DFT-r2SCAN predicts that the (010) surface of NiPdSi2 [Pmmn, orthorhombic] (8.2-Å-thick slab) has an average nearest-neighbor distance of 2.343 Å, a height difference between the highest and lowest nuclei in the film of 6.589 Å and a closest atom–atom distance of 2.272 Å.
DFT (LDA) gives Al4AsN3 [Pm-3m, cubic] (remark: doubtful: the cell and its end members may not have kept one structure) an alloy formation enthalpy from the Fm-3m parent compounds AlN and AlAs of 777.5 meV per atom.
DFT-PBEsol predicts that Cl on the S site (Cl_S) (site 2 of 2) in ordered SnS1.5Te0.5 [Ima2, orthorhombic] (dopant: Cl, 16.7%) has a computed energy gap between occupied and unoccupied states of 0.000 eV.
DFT-PBEsol gives ordered K0.8Na0.2Cl [Immm, orthorhombic] a unit cell dimension a of 4.307 Å, a b-axis lattice constant of 6.163 Å and a cell parameter along the c axis of 21.71 Å.
revPBE predicts that the (11-20) surface of MoSi3C4 [P3m1, trigonal] (6.2-Å-thick slab) has a computed Eg of 0.15 eV.
PBE+D3(BJ) predicts that a 2D sheet of 3R-MoS2 (5-layer-thick film) has an average nearest-neighbor distance of 2.399 Å, a geometric thickness (center to center of the outermost atoms) of 27.18 Å and an average interlayer distance d of 6.011 Å.
PBEsol0 predicts that the neutral O self-interstitial (O_i) in ordered Hf0.25Zr0.75O2 [I-42m, tetragonal] (calculated in a cell of 24 atoms) has a computed widest band gap in the vicinity of the Fermi level of 6.441 eV and a computed energy gap between occupied and unoccupied states of 6.441 eV.
DFT (LDA) gives a neutral Mg vacancy (V_Mg) (site 3 of 4) in ordered Mg0.5Zn0.5O [P3m1, trigonal] (calculated in a cell of 48 atoms) an average outward breathing displacement of the defect's nearest neighbours of 0.288 Å and a maximum host-atom displacement Δr_max of 0.300 Å.
r2SCAN+rVV10 gives the (001) surface of eta-Sn4Au [Ccce, orthorhombic] (6.6-Å-thick slab) (remark: doubtful: it includes the strain energy of another functional's geometry) a surface energy γ of 0.57 J/m2.
GLLB-SC gives a 2D sheet of WSSe [P-3m1, trigonal] (2-layer-thick film) a direction-averaged hole mass mh (harmonic mean) of 0.736 m₀.
LAK predicts that the (100) surface of α-cristobalite SiO2 [P43212, tetragonal] (10.2-Å-thick slab) has a computed Eg of 2.64 eV. Experiment gives bulk SiO2 (amorphous, fused silica) a band gap of 9.0 eV (298 K).
PET-OMAD-S (machine-learned potential) predicts that Al3Ga2InAs3P3 [P1, triclinic] has a G_VRH of 36.20 GPa, an aggregate Young's modulus Y (VRH) of 92.71 GPa, a highest phonon frequency at q = 0 for the cell used in the calculation of 422.8 cm-1, an alloy formation enthalpy from the P1 parent compounds InGa2Al3As6 and InGa2Al3P6 of 5.129 meV per atom, a Hill-averaged Poisson ratio of 0.280 and a HV (empirical estimate) of 5.466 GPa.
revTPSS predicts that Sc2MnAlC [P4/mmm] has a density of states within about 0.4 eV of the Fermi energy of 0.393 states/eV per atom.
DFT-PBE predicts that the (11-20) surface of wurtzite ZnS [P63mc] (3.8 Å film) has a VBM depth below vacuum of 6.34 eV. In the lab, ZnS (phase not stated) shows an ionisation energy of 7.5 eV (photothreshold).
PBEsol+U gives the (10-11) surface of TiO2 [P6222, hexagonal] (3.9-Å-thick slab) a conduction band minimum below the vacuum level of 4.42 eV. Measurements on TiO2 (phase not stated) find an electron affinity of 4.1 eV (from conduction band minimum versus vacuum).
DFT (LDA) predicts that Na8CdSb3 [P-6] (far pair) has a computed energy gap between occupied and unoccupied states of 0.000 eV.
DFT-PBEsol predicts that ordered MgGe0.5Si0.5N2 [Pc, monoclinic] has a unit cell dimension a of 5.097 Å, a b-axis lattice constant of 5.400 Å and a cell parameter along the c axis of 8.294 Å.
DFT-PBE gives W on the Re site (W_Re) in ReLiSrBaO6 [F-43m, cubic] (1 out of 4) (remark: doubtful) a ΔE_sub of -0.79 eV.
DFT-PBEsol predicts that B on the Ge site (B_Ge) in ilmenite-type MnGeO3 (1 out of 8) has a ΔE_sub of -0.55 eV.
DFT (LDA) gives the (0001) surface of ilmenite-type LiNbO3 [R-3] (14.2 Å film) a computed min. direct gap of 3.934 eV. In experiments on bulk LiNbO3 (R3c), the smallest direct gap is 3.9 eV (single crystal, 298 K, direct transition).
DFT (LDA) predicts that a neutral Nb vacancy in TaNbN [P3m1] (27-atom cell, from the pure elements) (remark: doubtful: it includes the strain energy of another functional's geometry) has a formation energy E_f of 3.19 eV.
DFT-PBE predicts that the (010) surface of CuNiCo [Imm2, orthorhombic] (3.5-Å-thick slab) (remark: doubtful: it includes the strain energy of another functional's geometry) has a surface energy γ of 2.40 J/m2.
DFT-PBEsol predicts that the (001) surface of MnSe2 [Pa-3] (5.8 Å film) (remark: not the ground state) has an average nearest-neighbor distance of 2.363 Å, a height difference between the highest and lowest nuclei in the film of 4.770 Å and a closest atom–atom distance of 2.345 Å.
DFT-PBE gives a 2D sheet of Sb2Te3 (biaxial strain ε∥ = -2%) a unit cell dimension a of 4.224 Å and a geometric thickness (center to center of the outermost atoms) of 7.558 Å.
PBE+D3 gives Se substituting for Cl in Mg2AsCl [P3m1] (under -1.2% of biaxial strain in the (0001) plane (on the ordered crystal's own axes), 1 in 9) a computed widest band gap in the vicinity of the Fermi level of 1.190 eV and a computed energy gap between occupied and unoccupied states of 0.000 eV.
optB88-vdW predicts that the (10-10) surface of In5GaN6 [P31m] (5.2 Å film) (remark: doubtful: it includes the strain energy of another functional's geometry) has a surface energy γ of 1.62 J/m2.
DFT (LDA) gives rhombohedral BiI3 [R-3] a computed min. direct gap of 2.264 eV. Measurements on BiI3 (R-3) find a smallest direct gap of 1.96 eV (single crystal, spectroscopic ellipsometry).
DFT-r2SCAN predicts that In substituting for Ge (site 2 of 2) in Ge2Si3C3Sn2 [R3m] (12.5% In) has a density of states within about 0.4 eV of the Fermi energy of 0.093 states/eV per atom.
DFT-PBE predicts that MgGeAsP [I212121, orthorhombic] has an average nearest-neighbor distance around As (CN = 4) of 2.540 Å.
vdW-DF-cx predicts that the (11-20) surface of ordered AlP0.5As0.5 [R3m, rhombohedral] (15.8-Å-thick slab) has a VBM depth below vacuum of 5.36 eV.
DFT-PBEsol predicts that a neutral O vacancy (V_O) (site 3 of 4) in ordered Si0.25Ge0.75O2 [C2, monoclinic] (24-site supercell, all Δμ = 0 relative to the elemental phases) has a formation energy E_f of 3.12 eV.
DFT-PBE gives the (110) surface of ordered PbS0.25Se0.75 [P4/mmm, tetragonal] (12.1-Å-thick slab) (remark: doubtful: it includes the strain energy of another functional's geometry) a surface energy γ of 0.22 J/m2.